According to r2SCAN+U, Ta2VO6 in P42/mnm has a density of 8.09 g/cm³ and an energy above competing phases of -60 meV/atom.
At the r2SCAN level, the lanthanum copper germanide La2Cu5Ge3 in #99 shows a density of 7.56 g/cm³, an energy above competing phases of 58 meV/atom, a cohesive energy of 4.36 eV/atom and a states at Fermi level of 0.39 per eV per atom.
According to anisotropic Eliashberg theory in r2SCAN, the tantalum germanide TaGe2 in #180 has a superconducting temperature by anisotropic Eliashberg theory in r2SCAN of 3.0 K. When it is measured, the superconducting temperature is 1.93 K (C40, bulk specimen).
At the r2SCAN level, BiTa7O19 in P-6c2 shows a magnetic moment of 0.00 μB/atom.
At the r2SCAN level, Fe5Co2 intermetallic in #166 shows a width of the hyperbolic range of photon energy of 0.00 eV, a chroma C* of 1, a lightness L* of 77, a redness a* of 1, a yellowness b* of 1 and a least plasma energy over polarisations of 6.09 eV.
According to r2SCAN+rVV10, B2CCePt2 in #139 has a magnetic moment of 0.00 μB/atom.
At the isotropic Eliashberg theory in r2SCAN level, GeSTh in #139 shows a superconducting temperature by isotropic Eliashberg theory in r2SCAN of 3.6 K.
At the Boltzmann equation in r2SCAN level, AlAsGe in #160 shows a share of the lattice thermal conductivity that is tunnelling between modes at 300 K by the Boltzmann equation in r2SCAN of 0.11 %, a ratio of the best direction's lattice thermal conductivity to the worst's at 300 K by the Boltzmann equation in r2SCAN of 1.65, a lattice thermal conductivity in its worst direction at 300 K by the Boltzmann equation in r2SCAN of 32.42 W/(m K), a mean width of the phonons, as a share of their frequency, at 300 K by the Boltzmann equation in r2SCAN of 0.32 % and a mean lattice thermal conductivity in r2SCAN at 300 K of 46.4 W/(m K).
At the r2SCAN level, CaAg10Al2 in Fmmm shows a formation energy of -0.11 eV/atom.
At the HSE06 level, the sodium tungsten oxide Na2WO4 in #227 shows a volume of 13.7 Å³/atom. Experiment gives it a volume of 13.59 Å³/atom (298 K, diffraction).
According to r2SCAN, C2Hf3O in #12 has a transmittance of daylight through a film 10 nm thick of 58 %, a plasmonic quality −ε1/ε2 at 633 nm of 1.15, a reflectance at 633 nm of 67 %, a contrast of the reflectance between polarisations at 633 nm of 12 points, a mean ε2 of the transitions between bands from 800 to 2500 nm of 25.0 and a mean absorption of a small sphere in water from 400 to 700 nm of 32.5 μm² per μm³.
At the r2SCAN+rVV10 level, Ag2BGaSe4 in #1 (no spin) shows a density of 5.93 g/cm³ and a cohesive energy of 3.63 eV/atom.
According to r2SCAN+rVV10, the lanthanum zinc iodide La5ZnI4 in #87 has a shear modulus of 14 GPa and a Young's modulus of 38 GPa.
At the r2SCAN+rVV10 level, rhombohedral Bi2Te3 in R-3m (temperature: 300) shows a lattice thermal conductivity in its best direction at 300 K by the Boltzmann equation in r2SCAN of 2.21 W/(m K), a mean lattice thermal conductivity with one isotope of each element at 300 K by the Boltzmann equation in r2SCAN of 1.73 W/(m K), a share of the heat-carrying phonons' scattering that is by four-phonon collisions at 300 K by the Boltzmann equation in r2SCAN of 8.9 %, a free path beyond which half of the heat is carried at 300 K by the Boltzmann equation in r2SCAN of 23.9 nm, a lattice thermal conductivity along a at 300 K by the Boltzmann equation in r2SCAN of 2.21 W/(m K) and a lattice thermal conductivity along b at 300 K by the Boltzmann equation in r2SCAN of 2.21 W/(m K). In experiments on it, the thermal conductivity is 1.45 W/(m K) (single crystal, in the basal plane).
According to r2SCAN, the barium oxide BaO3 in #41 has a volume of 16.8 Å³/atom.
According to r2SCAN, the cobalt beryllium boride Co4Be3B in #123 (remark: the magnetic order is undecided) has a magnetic moment of 0.00 μB/atom.
According to r2SCAN+U, monoclinic Gd2MoO6 has a density of 7.07 g/cm³ and an energy above competing phases of -51 meV/atom.
According to HSE06, β-Bi2O3 has a theoretical least direct gap of 2.86 eV, a density of 8.73 g/cm³ and an energy above competing phases of 12 meV/atom. Measurements on it find a band gap of 2.58 eV (β, tetragonal) and a density of 9.17 g/cm³ (β, metastable phase).
According to r2SCAN, PrThPd6 intermetallic in #123 has a density of 11.44 g/cm³, an energy above competing phases of -9 meV/atom and a states at Fermi level of 0.14 per eV per atom.
At the r2SCAN level, the strontium aluminum molybdenum oxide Sr4Al6MoO16 in #119 shows a shear modulus of 44 GPa and a Young's modulus of 113 GPa.
According to r2SCAN+U, Cu2FO4P in #15 has a largest atomic moment of 0.77 μB, a magnetisation of 0.00 T and a lead of parallel spins over the best other order of -10 meV per magnetic atom.
At the HSE06 level, CeHf7O16 in P1 shows a theoretical band gap of 3.72 eV.
According to r2SCAN, B2 AuGd has a depth of absorption at 30.4 nm by TDDFT of 14.9 nm, a depth of absorption at 58.4 nm by TDDFT of 15.4 nm, a reflectance at 30.4 nm by TDDFT of 1.29 % and a reflectance at 58.4 nm by TDDFT of 2.3 %.
At the r2SCAN level, 1T-RhTe2 in #164 shows a spin polarisation of the current, negative for the minority spin of 0.00 %, a lowest plasma frequency of any direction of 4.57 eV, a highest plasma frequency of any direction of 5.96 eV, a resistivity times mean free path of 12.3 10⁻¹⁶ Ω m², a resistivity times mean free path, along the best axis of 10.7 10⁻¹⁶ Ω m² and a resistivity times mean free path, along the worst axis of 17.7 10⁻¹⁶ Ω m².
According to r2SCAN, BLiSi in #186 has a bulk modulus of 119 GPa.
According to r2SCAN, the barium copper germanide BaCu2Ge in #166 (spin-orbit: if heavy) has a phonon-limited resistivity at 300 K along the best direction of 26.39 μΩ cm, a ratio of the highest to the lowest resistivity by direction of 4.17, a phonon-limited resistivity at 77 K by Ziman's formula in r2SCAN, with any correction for spin-orbit coupling of 7.95 μΩ cm, a rise of the phonon-limited resistivity with temperature at 300 K in r2SCAN, with any correction for spin-orbit coupling of 0.341 % per K, a Drude lifetime of the electrons at 300 K in r2SCAN, with any correction for spin-orbit coupling of 6.8 fs and a plasma energy in r2SCAN, with any correction for spin-orbit coupling of 4.50 eV.
According to r2SCAN, the iron cobalt silicide FeCoSi in #164 has a formation energy of -0.35 eV/atom.
According to AMSET without the carriers' screening of phonons (r2SCAN's bands fitted to HSE06's, with spin-orbit coupling), the yttrium scandium selenide YScSe3 in #63 has a share of polar phonons in the pure crystal's scattering of electrons at 600 K of 99 %, a ratio of the best axis's peak power factor with electrons at 600 K by AMSET to the worst axis's at that doping of 2.3, a peak power factor with electrons at 600 K by AMSET along the best axis of 7.9 μW/(cm K²), a conductivity with 10¹⁹ electrons per cm³ at 600 K by AMSET of 25 S/cm and a mobility with 10¹⁹ electrons per cm³ at 600 K by AMSET of 16 cm²/(V s).
According to Meep, on r2SCAN+rVV10, the mercury indium telluride HgIn6Te4 in #2 has a wire-grid extinction ratio at 193 nm of 8.2 dB and a wire-grid transmittance at 193 nm of 26 %.
At the r2SCAN level, rock-salt NZr in #225 shows a phonon-limited resistivity at 300 K along the best direction in r2SCAN of 14.45 μΩ cm, a ratio of the highest to the lowest resistivity by direction in r2SCAN of 1.00, a phonon-limited resistivity at 77 K by Ziman's formula in r2SCAN of 1.39 μΩ cm, a rise of the phonon-limited resistivity with temperature at 300 K in r2SCAN of 0.421 % per K, a Drude lifetime of the electrons at 300 K of 4.27 fs and a plasma energy in r2SCAN of 8.90 eV. Experimentally, NZr (Fm-3m) has a plasma energy of 7.35 eV (film, 295 K, Drude-Lorentz fit to published optical spectra).
According to r2SCAN+U with the gap of HSE06, with independent particles, the terbium copper oxide Tb3CuO6 in #2 has a film's extinction coefficient k at 193 nm of 0.20 and a film's refractive index n at 193 nm of 1.82.
At the r2SCAN level, the calcium cadmium oxide Ca2CdO3 in #164 shows a formation energy of -2.58 eV/atom.